Calculated properties

formula, symmetry, case, lab value, functional, average volume per atom [Å³/atom]
Sr2ZnN2, I4/mmm, at 20 GPa, Sr2ZnN2 (I4/mmm) at ambient pressure: volume = 19.24 Å³/atom (diffraction), DFT (PBEsol), 15.4